Computed values

Calculations on monoclinic C7H11N3O5 (P21) with r2SCAN+SOC yield an E_g (r2SCAN+SOC) of 4.99 eV.

Calculations on monoclinic C12H22Si2 (P21/c) with r2SCAN+SOC yield an E_g (r2SCAN+SOC) of 4.56 eV.

With r2SCAN+SOC, we obtain for monoclinic BaPt2S4 (P21/m) an E_g (r2SCAN+SOC) of 1.42 eV.

Calculations on cubic Na3BiO3 (I-43m) with r2SCAN+SOC yield an E_g (r2SCAN+SOC) of 3.25 eV.

Calculations on monoclinic C14H4N2O8Pb2 (C2/c) with r2SCAN+SOC yield an E_g (r2SCAN+SOC) of 2.25 eV.

With r2SCAN+SOC, we obtain for C18H12 (C2/c) an E_g (r2SCAN+SOC) of 2.54 eV. As measured, C18H12 (C2/c) has an optical gap of 3.3 eV (20 K, transmission EELS).

Calculations on tetragonal Ca2YW2O8(AsO4) (I41/a) with r2SCAN+SOC yield an E_g (r2SCAN+SOC) of 4.32 eV.

With r2SCAN+SOC, we obtain for orthorhombic Li2AsHS4 (Pmn21) an E_g (r2SCAN+SOC) of 2.03 eV.

Calculations on monoclinic Ag2HgICl3 (Cm) with r2SCAN+SOC yield an E_g (r2SCAN+SOC) of 1.28 eV.

Calculations on CaZr(AsO4)2 (I-4m2) with r2SCAN+SOC yield an E_g (r2SCAN+SOC) of 4.49 eV.

Calculations on triclinic CsNa3U4Mo2O20 (P-1) with r2SCAN+SOC yield an E_g (r2SCAN+SOC) of 1.73 eV.

With r2SCAN+SOC, we obtain for triclinic C30H24Cl6N4O8Zn2 (P-1) an E_g (r2SCAN+SOC) of 2.13 eV.

With r2SCAN+SOC, we obtain for BaMgSnAs2 (Cmc21) an E_g (r2SCAN+SOC) of 0.96 eV.

With r2SCAN+SOC, we obtain for TlNbF6 (R-3) an E_g (r2SCAN+SOC) of 4.48 eV.

With r2SCAN+SOC, we obtain for RbH3 (R3m) an E_g (r2SCAN+SOC) of 3.70 eV.

With r2SCAN+SOC, we obtain for spinel CdSc2S4 an E_g (r2SCAN+SOC) of 1.33 eV. In experiments on it, the optical gap is 2.3 eV (spinel, optical absorption).